Computed values

trigonal Li₂AgHF₂ [P3̄m1, #164] was studied in DFT (PBE) (remark: doubtful: so small a gap may close between the k-points), where its calculated Eg equals 0.03 eV.
IrHf2NbO8 [Cmm2] was studied in DFT (PBE), where its calculated Eg equals 0.37 eV.
PbSi [F-43m] was studied in MS2, where its calculated Eg equals 0.00 eV.
A 2D sheet of PtSe₂ (platinum selenide) was studied in HSE06@PBE, where its calculated Eg equals 1.84 eV.
Within rev-vdW-DF2, trigonal TiSiC₂ [P3m1, #156] is found to have a calculated Eg of 0.58 eV.
A 2D sheet of CuZn₂I₆ (copper zinc iodide) was studied in HSE06 hybrid DFT (remark: doubtful: the k-mesh, or the interpolation on it, may be too coarse), where its calculated Eg equals 0.00 eV.
monoclinic Ga₅AlP₆ (gallium aluminum phosphide) [Pm, #6] (under biaxial strain of +3% in the (001) plane) was studied in r2SCAN meta-GGA, where its calculated Eg equals 1.46 eV.
Within HSE06 hybrid DFT, cubic Rb₂WCl₆ (rubidium tungsten chloride) [Fm3̄m, #225] is found to have a calculated Eg of 0.00 eV.
orthorhombic Al₂GaP₃ (aluminum gallium phosphide) [Imm2, #44] was studied in HSE06 hybrid DFT, where its calculated Eg equals 2.30 eV.
Within PBEsol+D3(BJ), trigonal InAl₂NP₂ [P3m1, #156] (lattice fixed to that of GaAl₂NP₂) is found to have a calculated Eg of 0.00 eV.
Within DFT (PBEsol), orthorhombic HfSnS₄ (hafnium tin sulfide) [Cmmm, #65] (under biaxial strain of -0.75% in the (001) plane) is found to have a calculated Eg of 0.00 eV.
rutile (TiO₂) was studied in HSE03, where its calculated Eg equals 3.10 eV. In experiments on it, the band gap is 3.03 eV (rutile).
Within r2SCAN+rVV10, 2H-AgCoO₂ [P6₃/mmc, #194] is found to have a calculated Eg of 1.05 eV.
Within DFT-LDA, trigonal LaYO₃ (lanthanum yttrium oxide) [P3̄m1, #164] (under biaxial strain of +1.6% in the (0001) plane) is found to have a calculated Eg of 3.74 eV.
Within DFT (PBEsol), trigonal Hf₂Si₆C₇Ge [P3m1, #156] is found to have a calculated Eg of 0.00 eV.
hexagonal Hf₂W₃N₅ (hafnium tungsten nitride) [P6̄m2, #187] was studied in rSCAN, where its calculated Eg equals 0.00 eV.
ZnSe [F-43m] (on the lattice of ZnS) was studied in DFT (PBEsol), where its calculated Eg equals 1.88 eV. When unstrained ZnSe (phase not stated) is measured, the band gap is 2.7 eV (300 K, direct; zincblende and wurtzite not distinguished).
Within HSEsol, tetragonal LaAgTa₂O₇ (lanthanum silver tantalum oxide) [I4̄m2, #119] (uniaxial [110] strain of -1%) is found to have a calculated Eg of 2.66 eV.
rhombohedral InGaScAlO₆ [R3, #146] (uniaxial [0001] strain of -3%) was studied in DFT (PBE), where its calculated Eg equals 2.92 eV.
tetragonal CrB [I41/amd] was studied in DFT (PBEsol), where its calculated Eg equals 0.00 eV. Measurements on CrB (orthorhombic, Bf type, Cmcm) find a band gap of 0 eV (metallic, no gap).
BeCd2ZnSe4 [Pm] (-0.75% biaxial strain in the (100) plane) was studied in PBE0@PBE, where its calculated Eg equals 2.50 eV.
GeSiO4 [P2] was studied in HSE06@PBE, where its calculated Eg equals 6.29 eV.
SnGeTe2 [R-3m] (+6.75% shear strain between [1-100] and [0001]) was studied in DFT-LDA, where its calculated Eg equals 0.00 eV.
rhombohedral ordered GeSe₀.₅Te₀.₅ [R3̄m, #166] was studied in PBEsol0, where its calculated Eg equals 0.88 eV.